Q: What does r²SCAN give for KNp2O6 [P4/mmm]?
A: The volume per atom is 16 Å³/atom.

Q: What does r2SCAN+U give for Li4Fe2Zr2O9 [Pmma]?
A: The volume per atom is 11 Å³/atom.

Q: What does r2SCAN+U give for Cs4CoTiO6 [Amm2]?
A: The volume per atom is 23 Å³/atom.

In the lab, MnO(OH) (Pnma) shows a volume of 8.72 Å³/atom (diffraction).
Q: What does r2SCAN+U give for MnO(OH) [Cmc21]?
A: The volume per atom is 9 Å³/atom.

Task: estimate the r²SCAN result for CsLiZrSe3 [Cmcm] (spin polarization neglected).
Answer: volume per atom 28 Å³/atom

Task: estimate the PBE result for TcO3F [P21/c].
Answer: volume per atom 17 Å³/atom

Task: estimate the PBE result for PbThCl6 [F222].
Answer: volume per atom 58 Å³/atom

Task: estimate the r²SCAN result for Tc2AlSi [Fm-3m].
Answer: volume per atom 13 Å³/atom

Task: estimate the r2SCAN+rVV10 result for BiAl4Se5 [P1].
Answer: volume per atom 26 Å³/atom

Experiment gives K3UO2F5 (I41/a) a volume of 17.32 Å³/atom (diffraction).
Task: estimate the r²SCAN result for K3UO2F5 [I41/a].
Answer: volume per atom 17 Å³/atom

Task: estimate the r²SCAN result for CaBiF7 [C2/c].
Answer: volume per atom 14 Å³/atom

Q: What does HSE06 give for BaAg2ZrS4 [I222]?
A: The volume per atom is 26 Å³/atom.

Q: What does PBE give for La2Lu2Hf3O12 [P-1]?
A: The volume per atom is 14 Å³/atom.

Q: What does r²SCAN give for La2Rh2In [P4/mbm]?
A: The volume per atom is 23 Å³/atom.

Q: What does r²SCAN give for Nb7Si2O11 [P-3m1]?
A: The volume per atom is 11 Å³/atom.

Task: estimate the r²SCAN result for Be3P2 [P-3m1].
Answer: volume per atom 12 Å³/atom

In experiments on MoS2 (P63/mmc), the volume is 17.73 Å³/atom (diffraction).
Task: estimate the r2SCAN+D4 result for 2H-MoS2 [P63/mmc].
Answer: volume per atom 18 Å³/atom

Q: What does r²SCAN give for Ca2Pd3Be [R-3m]?
A: The volume per atom is 18 Å³/atom.

Q: What does HSEsol give for Ca2YInS4 [C2/m]?
A: The volume per atom is 23 Å³/atom.

Task: estimate the r²SCAN result for Ba3MnGe [P4/nmm].
Answer: volume per atom 45 Å³/atom

Q: What does r²SCAN give for MoReB [Ima2]?
A: The volume per atom is 12 Å³/atom.

Q: What does PBE give for NbNi8 [I4/mmm]?
A: The volume per atom is 12 Å³/atom.

Task: estimate the r2SCAN+rVV10 result for FeV2Se4 [I-4m2].
Answer: volume per atom 21 Å³/atom

Task: estimate the r²SCAN result for K2IrO3 [Immm].
Answer: volume per atom 17 Å³/atom

Task: estimate the r2SCAN+rVV10 result for Cu2BeGeTe4 [I-4].
Answer: volume per atom 25 Å³/atom

Task: estimate the r²SCAN result for Hf3SnN [Cmcm].
Answer: volume per atom 18 Å³/atom

Task: estimate the r²SCAN result for LiCuIn2Se4 [I-4].
Answer: volume per atom 25 Å³/atom

Q: What does r²SCAN give for Cs2LiYSb2 [P42/nmc]?
A: The volume per atom is 39 Å³/atom.

Q: What does r2SCAN+rVV10 give for ScSn2NbO6 [P-31c]?
A: The volume per atom is 16 Å³/atom.

Task: estimate the r²SCAN result for Au2In2Bi [P-3m1] (spin polarization neglected).
Answer: volume per atom 25 Å³/atom

Q: What does r²SCAN give for SrMnF6 [R-3m]?
A: The volume per atom is 12 Å³/atom.

Q: What does r²SCAN give for La2PtSi2 [Cmcm]?
A: The volume per atom is 24 Å³/atom.